First-principles data

## Ga2Sb2Te5Se in P1
mBJ results
mean electron mass: 0.65 m_e

## LiNbS2 in P-6m2
PET-OMat-S (machine-learned potential) results
elastic constant C44: 4.63 GPa
Poisson's ratio (Hill average): 0.367

## URe2 in P63/mmc, under uniaxial strain of +1% in the [0001] direction
MACE-MPA-0 (machine-learned potential) results
volume: 18.2 Å³/atom
experimental value: unstrained URe2 (P63/mmc): volume 18.24 Å³/atom (diffraction)

## NaNbS2 in P-6m2, -3% (0001) biaxial strain
r2SCAN results
volume: 17.2 Å³/atom
experimental value: unstrained NaNbS2 (P63/mmc): volume 17.81 Å³/atom (diffraction)

## TaNbTe4 in R3m
HSE06+D3(BJ) results
energy of formation: -0.49 eV/atom

## FeNi2 in Pnma
MACE-MPA-0 (machine-learned potential) results
energy of formation: -0.07 eV/atom

## LaHf in Pm-3m
PBEsol results
computed band gap: 0.00 eV

## C18H14N2S4 in P21/c, +0.5% (100) biaxial strain
r²SCAN+D4 results
computed band gap: 2.41 eV

## Mg3Zn3Se4Te2 in P3m1
PET-OMAD-S (machine-learned potential) results
volume: 26.2 Å³/atom

## Si3Te4 in R-3m
vdW-DF-cx results
density of states within about 0.2 eV of the Fermi level: 0.413 states/eV per atom

## OsAl2B2 in P4/mbm
HSE06 results
computed band gap: 0.00 eV

## spinel magnesium scandium sulfide
PBEsol results
static permittivity: 15.7

## NiPtAl2 in P4/mmm
PET-OMat-S (machine-learned potential) results
volume: 13.5 Å³/atom

## Mn3Nb2Ru3 in Cmmm
PBEsol results
volume: 13.8 Å³/atom

## PdNi4Cu4In3 in P3m1, at 9 GPa
r2SCAN results
change in volume: -5.170 %

## Ta5Os in P4/mmm
MACE-MPA-0 (machine-learned potential) results
lowest optical phonon at the zone centre (negative if imaginary): 72.82 cm⁻¹

## Fe6InGe in P4/mmm
r2SCAN results
net moment: 1.92 μB/atom

## Cu3SbTe4 in I-42m
r2SCAN results
density of states within about 0.2 eV of the Fermi level: 0.297 states/eV per atom

## cobalt disilicide in Pnnm
RPA@r²SCAN results
energy relative to the I4/mcm structure: 124.4 meV/atom

## Pd8Ni3Pt in P1, uniaxial [100] strain of +1.6%, laterally clamped
EAM (force field) results
energy relative to the unstrained cell: 2.544 meV/atom
uniaxial stress, positive in tension: 3.585 GPa

## CrIr2Te4 in C2/m
HSE06 results
largest spin moment on one atom: 3.743 μB

## Ag7In in Fm-3m
r2SCAN results
density of states within about 0.2 eV of the Fermi level: 0.191 states/eV per atom

## NbCo4Al in F-43m
r2SCAN results
volume: 11.9 Å³/atom

## A15 niobium-tin in Pm-3n, -1% (110) biaxial strain
HSE12s results
remark: doubtful: the cells may differ in a second way, such as a distortion that only some of them made, so their differences needn't come from the stated change
density of states within about 0.2 eV of the Fermi level: 0.991 states/eV per atom

## Cs4Rb2SbP in P-6m2
PET-MAD-S 1.6 (machine-learned potential) results
elastic constant C44: 4.81 GPa
Poisson's ratio (Hill average): 0.302
longitudinal speed of sound in a polycrystal: 2.248 km/s
transverse speed of sound in a polycrystal: 1.197 km/s
elastic Debye temperature: 108.9 K

## Al2Ti2O7 in C2/c, under uniaxial strain of +1.5% in the [001] direction
PBEsol results
volume: 12.0 Å³/atom

## W2CoPt4Cu in P4/mmm
EAM (force field) results
shear modulus (Hill average): 54.50 GPa
Young's modulus (Hill average): 151.6 GPa
elastic constant C11: 252.1 GPa
elastic constant C12: 218.1 GPa
elastic constant C13: 212.7 GPa
elastic constant C33: 298.6 GPa

## HfRhAgSn in F-43m, on the lattice of TiRhAgSn
BLYP results
density of states within about 0.2 eV of the Fermi level: 0.341 states/eV per atom
mean Fermi velocity: 3.287 10⁵ m/s

## Ca2Cu2Zn in Immm
r2SCAN results
energy of formation: -0.17 eV/atom

## MgPb2Zn3Te6 in Pmm2
HSE06 results
volume: 35.3 Å³/atom

## La2CoNiCu2Si4 in P4mm
PBEsol results
computed band gap: 0.00 eV

## BaBi2Al2O7 in R32
LAK results
computed band gap: 3.91 eV